Computed values

## Ag4AuSn in No. 5
r2SCAN results
lattice parameter a: 9.057 Å
unit-cell parameter b: 5.020 Å
c-axis length: 5.654 Å
mass density: 11.33 g/cm³
nearest-neighbor distance averaged over all atoms: 2.907 Å
β (conventional cell): 121.6 °

## La2AgAl7 in No. 99
r2SCAN results
lattice parameter a: 4.359 Å
c-axis length: 11.13 Å
mass density: 4.514 g/cm³
nearest-neighbor distance averaged over all atoms: 2.731 Å

## Ti2TaAl3 in No. 10
r2SCAN results
lattice parameter a: 3.981 Å
unit-cell parameter b: 4.080 Å
c-axis length: 6.289 Å
mass density: 6.127 g/cm³
nearest-neighbor distance averaged over all atoms: 2.807 Å
average distance between Ta and its 12 nearest neighbours: 2.838 Å

## GeSiO4 in C2221
HSE06 results
lattice parameter a: 7.161 Å
unit-cell parameter b: 7.169 Å
c-axis length: 7.082 Å
mass density: 3.009 g/cm³
nearest-neighbor distance averaged over all atoms: 1.636 Å

## Na2GeBr2Cl2 in No. 65, ε_[010] = +1%, uniaxial
r2SCAN results
lattice parameter a: 7.899 Å
unit-cell parameter b: 12.01 Å
c-axis length: 3.978 Å
mass density: 3.074 g/cm³
nearest-neighbor distance averaged over all atoms: 2.768 Å
minimum first-shell distance around Br: 2.815 Å

## FePd2Cu in No. 123, ε_[001] = -1.5%, uniaxial
r2SCAN results
lattice parameter a: 2.785 Å
c-axis length: 6.964 Å
mass density: 10.22 g/cm³
nearest-neighbor distance averaged over all atoms: 2.626 Å
minimum first-shell distance around Cu: 2.623 Å
longest Cu–neighbour distance in the first coordination sphere: 2.785 Å

## Ag2VPO6 in No. 12
r2SCAN results
lattice parameter a: 12.33 Å
unit-cell parameter b: 6.251 Å
c-axis length: 6.333 Å
mass density: 5.356 g/cm³
nearest-neighbor distance averaged over all atoms: 1.711 Å
β (conventional cell): 90.41 °
experimental value: a = 12.431, b = 6.298, c = 6.3 Å (single crystal, single-crystal X-ray diffraction, on the paper's own axes)

## La4Sc in R-3m, at 1 GPa
r2SCAN results
lattice parameter a: 3.617 Å
c-axis length: 43.76 Å
mass density: 6.034 g/cm³
nearest-neighbor distance averaged over all atoms: 3.491 Å
minimum first-shell distance around La: 3.406 Å
longest La–neighbour distance in the first coordination sphere: 3.713 Å

## V2Mn3Al in Cmmm, +1.6% uniaxial strain along [100]
r2SCAN results
remark: doubtful
lattice parameter a: 4.312 Å
unit-cell parameter b: 12.74 Å
c-axis length: 3.022 Å
mass density: 5.874 g/cm³
nearest-neighbor distance averaged over all atoms: 2.592 Å
minimum first-shell distance around Mn: 2.566 Å

## Ga4PAs2Sb in No. 82
r2SCAN results
lattice parameter a: 5.730 Å
c-axis length: 11.45 Å
mass density: 5.139 g/cm³
nearest-neighbor distance averaged over all atoms: 2.439 Å

## SrMg2N2 in No. 164, (0001)-plane biaxial strain: -1%
r2SCAN results
lattice parameter a: 3.574 Å
c-axis length: 6.382 Å
mass density: 3.863 g/cm³
nearest-neighbor distance averaged over all atoms: 2.258 Å
minimum first-shell distance around N: 2.139 Å
longest N–neighbour distance in the first coordination sphere: 2.232 Å
experimental value: unstrained SrMg2N2 (P-3m1): a = 3.622, c = 6.359 Å

## InAl3N3P in No. 6, (001)-plane biaxial strain: -0.75%
r2SCAN results
lattice parameter a: 5.539 Å
unit-cell parameter b: 3.340 Å
c-axis length: 5.870 Å
mass density: 4.109 g/cm³
nearest-neighbor distance averaged over all atoms: 1.963 Å
minimum first-shell distance around P: 2.250 Å

## Pt3SeS3Te2 in P3m1, -2.4% biaxial strain in the (0001) plane
r²SCAN+D3(BJ) results
lattice parameter a: 3.668 Å
c-axis length: 15.94 Å
mass density: 9.080 g/cm³
nearest-neighbor distance averaged over all atoms: 2.491 Å
minimum first-shell distance around Te: 2.604 Å
longest Te–neighbour distance in the first coordination sphere: 2.611 Å

## TaVPt6 in Cmmm
r2SCAN results
lattice parameter a: 5.522 Å
unit-cell parameter b: 7.974 Å
c-axis length: 5.524 Å
mass density: 19.15 g/cm³
nearest-neighbor distance averaged over all atoms: 2.749 Å
minimum first-shell distance around Pt: 2.737 Å

## HgZn3SeTe3 in No. 160, at 3 GPa
r2SCAN results
lattice parameter a: 4.238 Å
c-axis length: 41.94 Å
mass density: 6.557 g/cm³
nearest-neighbor distance averaged over all atoms: 2.560 Å
minimum first-shell distance around Zn: 2.418 Å
longest Zn–neighbour distance in the first coordination sphere: 2.601 Å

## B3PAsSb in Imm2, at 9 GPa
r2SCAN results
lattice parameter a: 3.359 Å
unit-cell parameter b: 3.363 Å
c-axis length: 14.38 Å
mass density: 5.320 g/cm³
nearest-neighbor distance averaged over all atoms: 2.029 Å
minimum first-shell distance around P: 1.974 Å

## ZnAl2O4 spinel
r2SCAN results
lattice parameter a: 8.079 Å
mass density: 4.619 g/cm³
nearest-neighbor distance averaged over all atoms: 1.917 Å
minimum first-shell distance around Zn: 1.947 Å
longest Zn–neighbour distance in the first coordination sphere: 1.947 Å
experimental value: a = 8.062 Å (spinel), density = 4.55 g/cm³ (gahnite, given as specific gravity)

## InGaAl2P2Sb2 in No. 3, (001)-plane biaxial strain: +1.2%
HSE06 results
lattice parameter a: 5.960 Å
unit-cell parameter b: 6.006 Å
c-axis length: 5.843 Å
mass density: 4.319 g/cm³
nearest-neighbor distance averaged over all atoms: 2.508 Å
minimum first-shell distance around In: 2.589 Å

## Y5SbP4 in Immm
r2SCAN results
lattice parameter a: 4.070 Å
unit-cell parameter b: 5.818 Å
c-axis length: 20.52 Å
mass density: 4.716 g/cm³
nearest-neighbor distance averaged over all atoms: 2.843 Å

## yavapaiite-type BaGeP2O8 in C2/m
PBEsol results
lattice parameter a: 7.976 Å
unit-cell parameter b: 5.099 Å
c-axis length: 7.692 Å
mass density: 4.261 g/cm³
nearest-neighbor distance averaged over all atoms: 1.667 Å
β (conventional cell): 94.92 °

## In6AlAs6Sb in No. 160
r2SCAN results
lattice parameter a: 4.319 Å
c-axis length: 74.27 Å
mass density: 5.344 g/cm³
nearest-neighbor distance averaged over all atoms: 2.620 Å
minimum first-shell distance around As: 2.452 Å
longest As–neighbour distance in the first coordination sphere: 2.648 Å

## ZrAgGa2 in P4/mmm, -1.5% biaxial strain in the (001) plane
r2SCAN results
lattice parameter a: 4.149 Å
c-axis length: 3.999 Å
mass density: 8.164 g/cm³
nearest-neighbor distance averaged over all atoms: 2.881 Å
minimum first-shell distance around Ag: 2.881 Å
longest Ag–neighbour distance in the first coordination sphere: 2.934 Å

## RbNaNb2O6 in No. 6
r2SCAN results
remark: doubtful: the cell's symmetry or starting geometry may have kept it from a lower structure
lattice parameter a: 4.195 Å
unit-cell parameter b: 3.954 Å
c-axis length: 7.898 Å
β (conventional cell): 90.02 °

## Li2Cd2PSb in No. 160
PBEsol results
lattice parameter a: 4.480 Å
c-axis length: 21.95 Å
mass density: 5.111 g/cm³
nearest-neighbor distance averaged over all atoms: 2.663 Å